Calculated properties

[MS2] hcp Tm: mean atomic volume = 28.9 Å³ per atom; vs experimental value: volume 30.10 Å³/atom (diffraction)
[HSE06+D3] alpha-Hf: mean atomic volume = 21.7 Å³ per atom; vs experimental value: volume 22.38 Å³/atom (diffraction)
[rVV10] Cd1 Ce1 Cs1 Se3 (#63): E_form = -1.36 eV per atom
[RPA] β-MgMoO4, with r2SCAN cell and atomic positions: E_form = -2.38 eV per atom; vs experimental value: formation enthalpy -1400.1 kJ/mol (298 K)
[optB86b-vdW] D022 VAl3: net magnetization = 0.00 μB/atom
[PBE0] Hg1 S8 Sb4 (#15), based on the r²SCAN-rVV10 crystal structure: calculated Eg^dir = 2.48 eV
[HSE] Ca10Ge16B6O51 (Pba2): calculated Eg^dir = 5.05 eV
[HSEsol] rock salt KCl (#225) (remark: of the electrons alone, at long wavelengths): RI = 1.51, optical anisotropy Δn = 0.000; vs experimental value: refractive index 1.48 (293 K)
[HSE] K4 Nb2 S11 (#29), based on the r²SCAN-rVV10 crystal structure: calculated Eg^dir = 2.28 eV
[BLYP] ThSi2-type USi2: E_form = -0.17 eV per atom; vs experimental value: formation enthalpy -131 kJ/mol, or -0.451 eV/atom (direct-reaction calorimetry)
[rVV10] Cr2 Hg1 Se4 (#227): mean atomic volume = 23.5 Å³ per atom
[optB86b-vdW] Cu3Au-type PdCu3: E_form = -0.10 eV per atom
[revTPSS] orthorhombic LaGaO3 (#62): calculated Eg = 3.73 eV; vs experimental value: band gap 4.4 eV (orthorhombic perovskite)
[r²SCAN] NdPt2 (Fd-3m): E_form = -1.15 eV per atom; vs experimental value: formation enthalpy -293.8 kJ/mol (powder, direct synthesis calorimetry)
[GGA-PBEsol] rock salt PbTe: longitudinal sound velocity = 3.13 km s⁻¹, shear-wave speed = 1.81 km s⁻¹, characteristic Debye temperature Θ = 175 K; vs experimental value: longitudinal speed of sound 2910 m/s (300 K, ultrasonic pulse-echo), transverse speed of sound 1610 m/s (300 K, ultrasonic pulse-echo), Debye temperature 130 K (calorimetric)
[HSEsol] Ba3 Se7 Th1 (#44): mean atomic volume = 30.8 Å³ per atom
[r2SCANh] Ba2 Ni1 O6 W1 (#225): characteristic Debye temperature Θ = 448 K
[PET-OMat (a learned potential that was trained on PBE), at its own relaxed structure and not DFT's] A15 Nb3Pb: mean atomic volume = 19.5 Å³ per atom; vs experimental value: volume 18.96 Å³/atom (diffraction)
[BLYP] filled skutterudite CeFe4P12 (Im-3): net magnetization = 0.00 μB/atom
[vdW-DF3-opt2] grossite (CaAl4O7): lattice constant a = 12.859 Å, lattice parameter b = 8.908 Å, unit-cell parameter c = 5.463 Å, lattice angle β = 106.14 deg; vs experimental value: a = 12.894, b = 8.89, c = 5.449 Å (powder, X-ray diffraction, on the paper's own axes)
[revPBE] In4 Se3 (#58): E_form = -0.41 eV per atom
[rVV10] C15 NbCr2 (Fd-3m): lattice constant a = 6.982 Å; vs experimental value: a = 6.99 Å
[r²SCAN] Ca1 O6 Sr2 W1 (#14): lattice constant a = 5.759 Å, lattice parameter b = 5.876 Å, unit-cell parameter c = 10.026 Å, lattice angle β = 125.22 deg; vs experimental value: a = 5.77, b = 5.854 Å (powder X-ray diffraction, on the paper's own axes)
[GGA-PBEsol] bixbyite In2O3 (Ia-3): lattice constant a = 10.162 Å; vs experimental value: a = 10.118 Å (bulk)
[HSE] rock-salt SrO (Fm-3m): lattice constant a = 5.155 Å; vs experimental value: a = 5.154 Å (rock-salt)
[r2SCANh] La2 S5 Zr1 (#62): lattice constant a = 11.594 Å, lattice parameter b = 8.213 Å, unit-cell parameter c = 7.440 Å; vs experimental value: a = 11.478, b = 8.201, c = 7.38 Å (100 K, diffraction, on the paper's own axes)
[B3LYP] Zn3As2 (P42/nmc): lattice constant a = 8.552 Å, unit-cell parameter c = 12.114 Å; vs experimental value: a = 8.316, c = 11.76 Å (Zn3P2 type)
[GGA-PBEsol] P1 S4 Tl3 (#62): calculated Eg^dir = 1.82 eV; vs experimental value: band gap 2.0 eV (from S K emission and absorption edges, error 0.2 eV, X-ray emission and absorption)
[r2SCAN+rVV10] Br1 In1 Sb2 Se4 (#12): crystal cohesive energy = 3.07 eV per atom
[r2SCANh] K2Ce(PO4)2 (I41/amd): calculated Eg = 2.77 eV; vs experimental value: K2Ce(PO4)2 (P21/c): band gap 2.46 eV (optical absorption)
[revPBE+D3] CoP3 (Im-3): mean atomic volume = 13.7 Å³ per atom; vs experimental value: volume 14.33 Å³/atom (diffraction)
[r²SCAN] beta-PbF2: νTO(Γ) = 105 1/cm; vs experimental value: zone-centre TO phonon 103 cm⁻¹ (fluorite, F1u mode, infrared)